We ran r2SCAN+D4 on Sb3AsO2S4 [P1, triclinic] and found that its volume is 21.9 Å³/atom. We ran r2SCAN+rVV10 on half-Heusler YPdBi and found that its volume is 24.6 Å³/atom. We ran r2SCAN+rVV10 on CsAuSe [P63/mmc, hexagonal] and found that its volume is 31.1 Å³/atom. When CsAuSe (Cmcm) is measured, the volume is 35.34 Å³/atom (diffraction). When GaPH2I2 [C2221] is calculated with r²SCAN, the volume is 29.1 Å³/atom. We ran r²SCAN on LaBi2O4Cl [P4/mmm, tetragonal] and found that its volume is 17.9 Å³/atom. We ran r²SCAN on ThPo [Pm-3m, cubic] and found that its volume is 30.9 Å³/atom. We ran r²SCAN on Cr3Si-type Nb3Sb and found that its volume is 18.4 Å³/atom. Experiment gives it a volume of 18.19 Å³/atom (diffraction). When BaZn(CO3)2 [R-3c, rhombohedral] is calculated with r²SCAN, the volume is 12.4 Å³/atom. When CsGaTe2 [C2/c] is calculated with r2SCAN+rVV10, the volume is 38.9 Å³/atom. In the lab, it shows a volume of 38.40 Å³/atom (diffraction). We ran HSE06+D3 on Cs2(NO2)Cl [Pmc21, orthorhombic] and found that its volume is 24.9 Å³/atom. We ran r²SCAN on Lu4(BO3)2(CO3)3 [C2/c] and found that its volume is 12.1 Å³/atom. When MgAl [P4/nmm, tetragonal] is calculated with GGA-PBEsol, the volume is 19.2 Å³/atom. We ran r2SCAN+rVV10 on SrBe3O4 [P-62c, hexagonal] and found that its volume is 10.1 Å³/atom. Measurements on it find a volume of 10.21 Å³/atom (diffraction). We ran r²SCAN on LiIn4F5 [I4/m, tetragonal] and found that its volume is 16.7 Å³/atom. When Ca2Si2Br [R-3m, rhombohedral] is calculated with r2SCAN+rVV10, the volume is 23.1 Å³/atom. When La4BC5 [P2/m, monoclinic] is calculated with r²SCAN, the volume is 17.1 Å³/atom. We ran r2SCAN+rVV10 on Hg5Sn2F12 [P-1] and found that its volume is 16.6 Å³/atom. When Sm2CoAlO6 [R-3, rhombohedral] is calculated with r2SCAN+U, the volume is 10.4 Å³/atom. We ran HSE on Hg2Ge2O5 [C2, monoclinic] and found that its volume is 19.1 Å³/atom. When Mg3ScO3N [P4/mmm, tetragonal] is calculated with HSE, the volume is 9.9 Å³/atom. We ran r2SCAN+rVV10 on half-Heusler MgCuSb [F-43m] and found that its volume is 19.5 Å³/atom. In experiments on MgCuSb (F-43m), the volume is 19.55 Å³/atom (diffraction). When TaVTc2 [Fm-3m] is calculated with r²SCAN, the volume is 14.8 Å³/atom. When LaCoGeH [P4/nmm] is calculated with r²SCAN, the volume is 16.5 Å³/atom. When Sc2AlO3(BO3) [P21/m, monoclinic] is calculated with r²SCAN, the volume is 11.2 Å³/atom. When Rb4ZnSb2 [R-3m] is calculated with r2SCAN+rVV10, the volume is 46.4 Å³/atom. We ran GGA-PBE on Au3TlBi2 [P3m1, trigonal] and found that its volume is 26.7 Å³/atom. When NbSi [Cmcm, orthorhombic] is calculated with r²SCAN, the volume is 15.3 Å³/atom. When HfTaCN [P4/mmm, tetragonal] is calculated with r²SCAN, the volume is 11.4 Å³/atom. When CsH [Cmcm, orthorhombic] is calculated with r²SCAN, the volume is 29.8 Å³/atom. As measured, CsH (Fm-3m) has a volume of 32.40 Å³/atom (diffraction). We ran r²SCAN on K3Sc(BO3)2 [P-3m1, trigonal] and found that its volume is 13.9 Å³/atom. We ran GGA-PBE on Sc2NiRh [Fm-3m, cubic] and found that its volume is 16.5 Å³/atom. When LiCdBO3 [P-6, hexagonal] is calculated with r²SCAN, the volume is 10.8 Å³/atom. In the lab, it shows a volume of 10.88 Å³/atom (diffraction).